First-principles data

Formula & Symmetry & System & Method & Calculated band gap [eV] & measured \\
\hline
Rb$_2$PtSe$_2$ & #71 & - & hybrid DFT (HSE06) & 2.04 & - \\
AgHg2AlTe4 & I-42m & at 1.5 GPa & hybrid DFT (HSE06) & 1.02 & - \\
Ga$_2$O$_3$ & #148 & - & DFT-PBEsol & 2.69 & Ga2O3 (C2/m): band gap = 4.9 eV (direct) \\
CdSc2O4 & P-42m & on the lattice of CdGa2O4 & B3LYP & 4.62 & - \\
NbVMoO8 & Cm & - & DSH & 3.14 & - \\
beta-Ga$_2$Se$_3$ & - & (010) biaxial strain, ε$_∥$ = +4.5%, ε$_⊥$ = 0 & hybrid DFT (HSE06) & 1.88 & unstrained Ga2Se3 (β, Cc): band gap = 1.98 eV (300 K, electrical) \\
MgHgO$_2$ & #166 & at 8 GPa & TM & 1.73 & - \\
Cu3Au-type Mn$_3$Ge & - & biaxially strained by +1% in the (001) plane & hybrid DFT (HSE06) & 0.00 & unstrained Mn3Ge (phase not stated): band gap = 0 eV (a metal, no gap) \\
InGaB$_3$P$_5$ & #8 & - & TASK & 0.59 & - \\
CsTl$_2$I$_3$ & #164 & - & TM & 2.51 & - \\
NiSi & #12 & - & HSE12s & 0.00 & NiSi (Pnma): band gap = 0 eV (metallic, no gap) \\
In$_3$AlP$_2$N$_2$ & #35 & - & hybrid DFT (HSE06) & 0.00 & - \\
Sn$_3$GeSi$_6$ & #160 & - & hybrid DFT (HSE06) & 0.43 & - \\
InGaAlP$_3$ & #186 & - & HSE12 & 2.07 & - \\
In2SeCl4 & I4/mmm & - & DD-r²SCANH & 3.41 & - \\
HfZrPtS6 & P3m1 & - & GW (G0W0 from PBEsol) & 1.39 & - \\
CuInSSe & #24 & under uniaxial strain of -1.5% in the [001] direction & DFT (r2SCAN) & 0.18 & unstrained CuInSSe (alloy, I-42d): band gap = 1.2 eV \\
Sb$_4$Se$_3$ & #166 & under uniaxial strain of -2% in the [1$\bar{1}$00] direction & r²SCAN+D3(BJ) & 0.00 & - \\
CdCu$_2$Zn$_4$ & #139 & - & hybrid DFT (HSE06) & 0.00 & - \\
Ba$_2$Sc$_2$O$_5$ & #123 & at 9 GPa & LAK & 1.98 & - \\
B1 GaN & - & - & DFT (r2SCAN) & 1.10 & GaN (wurtzite, P63mc): band gap = 3.4 eV (optical) \\
Sn$_2$Ge$_3$SiN$_8$ & #160 & under uniaxial strain of -0.75% in the [0001] direction & hybrid DFT (HSE06) & 2.90 & - \\
MgTaIr$_2$ & #123 & - & HSE03 & 0.00 & - \\
BaPt$_4$Cd & #216 & biaxially strained by +2% in the (001) plane & hybrid DFT (HSE06) & 0.00 & - \\